Ga4Al2PSb5 (P3m1) by SG4 => volume 27.2 Å³/atom
In3AlSbAs3 (Pmm2), at 2 GPa by r²SCAN+rVV10+SOC => volume 27.4 Å³/atom
BaSi (Cmcm) by HSE06 hybrid DFT => volume 31.4 Å³/atom; vs lab value: volume 30.97 Å³/atom (diffraction)
BaAgSnSb (Cmcm) by r2SCAN meta-GGA => volume 30.1 Å³/atom
CdSnAsSb (R3m) by rSCAN => volume 31.7 Å³/atom
AgNi4Zn5 (P4/mmm) by r2SCAN meta-GGA => volume 12.4 Å³/atom
NbV3Ni8 (Immm) by r²SCAN+SOC => volume 11.7 Å³/atom
MoCo2Au2 (P-3m1) by rev-vdW-DF2 => volume 14.6 Å³/atom